Computed values

With PBEsol+SOC, we obtain for tetragonal MoIr2CuAl4 (space group P4mm) a magnetic moment of 0.1 μ_B/atom.
With SCAN, we obtain for CoRh2Ni (space group I-4m2) (on the lattice of CoRh2Pt) a magnetic moment of 1.2 μ_B/atom.
With HSEsol, we obtain for tetragonal Sr8CoIrAu2 (space group I4/mmm) a magnetic moment of 0.2 μ_B/atom.
With r2SCAN, we obtain for CoPt (space group Pmma) (remark: not the ground state) a magnetic moment of 0.0 μ_B/atom. Experiment gives CoPt (L1_0, P4/mmm) a saturation moment per atom of 0.95 μB (sample only partially ordered, neutron diffraction).
With LDA, we obtain for C38-type MnAlGe (pressure: 10 GPa) a magnetic moment of 0.6 μ_B/atom. In the lab, MnAlGe (Cu2Sb type, P4/nmm) at ambient pressure shows a saturation moment per atom of 0.567 μB.
Calculations on cubic FeRhCoSi (space group F-43m) with PBEsol+SOC yield a magnetic moment of 1.2 μ_B/atom.
Calculations on rhombohedral V2O3 ((10-10)-plane biaxial strain: -2.4%) with HSE06 yield a magnetic moment of 0.8 μ_B/atom.
With PBEsol, we obtain for hexagonal YMnPb (space group P6_3/mmc) (constrained to the ScMnPb lattice) a magnetic moment of 0.9 μ_B/atom.
Calculations on trigonal MnSeF (space group P3m1) with LDA (VWN) yield a magnetic moment of 1.3 μ_B/atom.
With PBEsol+SOC, we obtain for L12 Ni3Fe (space group Pm-3m) (uniaxially strained by -2% along [110]) a magnetic moment of 1.2 μ_B/atom. In the lab, unstrained Ni3Fe (Cu3Au type, Pm-3m) shows a saturation moment per atom of 1.2 μB (0 K, ordered state).
With HSE06, we obtain for tetragonal BaVNiP2 (space group I-4m2) a magnetic moment of 0.2 μ_B/atom.
Calculations on NaDyS2 (space group R-3m) (-1% biaxial strain in the (11-20) plane) with MS1 yield a magnetic moment of 1.2 μ_B/atom.
With PBEsol+SOC, we obtain for orthorhombic BaMnNiAs2 (space group F222) a magnetic moment of 0.6 μ_B/atom.
With PBEsol+SOC, we obtain for HoCo3B2 (space group P6/mmm) (remark: doubtful: the cells may be in different spin or electronic states, so their differences needn't come from the stated change) a magnetic moment of 0.7 μ_B/atom. Experiment gives it a saturation moment per atom of 1.627 μB (magnetization at 4.2 K up to 7 T).
With AM05, we obtain for MnFeB2 (space group Amm2) (+4.5% biaxial strain in the (001) plane, other dimensions held) a magnetic moment of 0.8 μ_B/atom. Experimentally, unstrained MnFeB2 (alloy, Pnma) has a saturation moment per atom of 0.6816 μB (magnetometry).
Calculations on tetragonal Y2MoO2 (space group I4/mmm) with HSE06 (remark: not the ground state) yield a magnetic moment of 0.8 μ_B/atom.